N4 Nb2 Ta1 V1 (No. 25) by TM -> E_form -1.24 eV atom⁻¹
Mg2Hg3Zn3S8 (P3m1) by LDA -> conduction-band effective mass 0.09 m₀
Br5 Cl1 Rb2 V2 (No. 38) by PBEsol+DMFT (remark: not the ground state) -> largest lasting magnetic moment of any d shell in the paramagnetic regime 2.965 Bohr magnetons, highest instantaneous on-site magnetic moment of the d electrons 3.048 Bohr magnetons
AlSbSiS (P3m1) by PET-MAD-S 1.6+D3(BJ) (machine-learned potential) -> elastic stiffness constant C44 12.19 GPa, Hill-averaged Poisson ratio 0.229
β-GaSe (P63/mmc), at 1 GPa by r²SCAN+D3(BJ) (remark: doubtful: the differences between the cells may be largely numerical noise or rounding) -> lowest Γ-point phonon frequency excluding acoustic modes (imaginary reported as negative) 21.65 1/cm
Ba3 Lu4 O9 (No. 146) by HSE06 -> calculated energy band gap 5.00 eV [observed: band gap = 5.64 eV (powder, diffuse reflectance)]
kesterite Cu2CdGeSe4 (I-4) by PBEsol -> E_form -0.30 eV atom⁻¹
Cd1 Pb1 Se2 (No. 160) by rVV10 -> harmonic average of the effective mass of holes over crystal directions 0.840 m₀, GH 9.48 GPa, polycrystalline Young's modulus (Hill) 26.13 GPa, elastic stiffness constant C11 49.04 GPa, elastic stiffness constant C12 28.91 GPa
Al4PSb3 (P3m1) by r2SCAN -> lowest Γ-point phonon frequency excluding acoustic modes (imaginary reported as negative) 45.12 1/cm
Mg1 Se4 Y2 (No. 166) by mTASK -> calculated energy band gap 2.94 eV
C1 Hf1 N1 Nb1 (No. 123) by PBEsol -> E_form -1.28 eV atom⁻¹
Al1 In1 O6 Sn1 Sr1 (No. 146), biaxial ε∥ = -2%, (11-20) plane by optB88-vdW -> calculated energy band gap 3.01 eV
Au1 Li1 O4 Sr2 (No. 123) by PET-OMat-S+D3(BJ) (machine-learned potential) -> elastic stiffness constant C44 36.51 GPa, Hill-averaged Poisson ratio 0.282, polycrystalline longitudinal elastic wave velocity vl 4.869 km/s, aggregate shear-wave velocity VS 2.683 km/s, Debye temperature ΘD from the average sound velocity 370.2 K
Ba1 Ge2 Y1 Zn2 (No. 164), in the unit cell of BaCaZn2Ge2 by r2SCAN (remark: doubtful) -> unscreened plasma frequency along c 1.298 eV, ρ0 × λ (∥ c) 74.92 10⁻¹⁶ Ω m²
C1 Ge1 Si6 (No. 156) by HSE12s -> electronic DOS in a window of about ±0.2 eV centered on the Fermi energy 0.048 states/eV per atom
HfZrO4 (Cmmm), +1% biaxial strain in the (100) plane by PBE0 -> calculated direct band gap 5.994 eV
Mg3ZnGe2O8 (P-3m1) by PBEsol (remark: doubtful) -> harmonic average of the effective mass of holes over crystal directions 1.477 m₀
CdHg4Zn3Te8 (R3m) by HSE06 -> volume 32.9 Å^3/atom
Hg4SSe2Te (I-42m) by LAK (remark: doubtful: it includes the strain energy of another functional's geometry) -> E_form -0.03 eV atom⁻¹
Hf4 Ru1 V1 (No. 123) by r2SCAN (remark: not the ground state) -> magnetic moment per atom 0.60 μ_B/atom
BiPO4 (Cmcm), at 2 GPa by r2SCAN -> cell parameter a 6.955 Å, lattice parameter b 6.339 Å, cell length c 7.141 Å, crystal density 6.413 g/cm3, average nearest-neighbor distance 1.679 Å, shortest bond length from O to its first coordination sphere 1.532 Å [observed: BiPO4 (P21/m) at ambient pressure: density = 6.323 g/cm³]
Ag3 F7 Ti1 (No. 160), +2% strain applied along the [11-20] axis by HSE12s -> calculated direct band gap 3.887 eV
Zn3Ag5Al4 (Cm) by PBEsol+D3(BJ) -> electronic DOS in a window of about ±0.4 eV centered on the Fermi energy 0.193 states/eV per atom
As1 La1 Ru2 Si1 (No. 107), biaxial ε∥ = +0.5%, (001) plane by r2SCAN -> cell parameter a 4.243 Å, cell length c 10.16 Å, crystal density 8.063 g/cm3, average nearest-neighbor distance 2.571 Å, shortest bond length from Si to its first coordination sphere 2.374 Å, maximum distance from Si to its first-shell neighbors 2.374 Å